Simulation summary

r²SCAN+D3(BJ) gives cubic Al1 F6 Y1 (Fm$\bar{3}$m) a mean atomic volume of 15.6 A^3/atom. DFT (PBEsol) gives CsLaTe2 (R3m) a mean atomic volume of 41.8 A^3/atom. Measurements on unstrained Fe1 S1 (P4/nmm) find a volume of 16.98 Å³/atom (diffraction). rVV10 predicts that tetragonal Fe1 S1 (P4/nmm) (-1% uniaxial strain along [100]) has a mean atomic volume of 16.4 A^3/atom. DFT (PBEsol) gives Ca2STe (P4/mmm) a mean atomic volume of 27.0 A^3/atom. r²SCAN+rVV10 predicts that trigonal Cd1 Cu1 O3 Zn1 (P$\bar{3}$m1) has a mean atomic volume of 10.5 A^3/atom. r2SCAN meta-GGA gives MgCdSSe (R3m) a mean atomic volume of 25.7 A^3/atom. MS0 predicts that tetragonal C1 Cu1 Ir1 Y2 (P4/mmm) has a mean atomic volume of 18.7 A^3/atom. r2SCAN meta-GGA predicts that hexagonal In1 Pt1 (P6$_3$/mmc) has a mean atomic volume of 20.3 A^3/atom.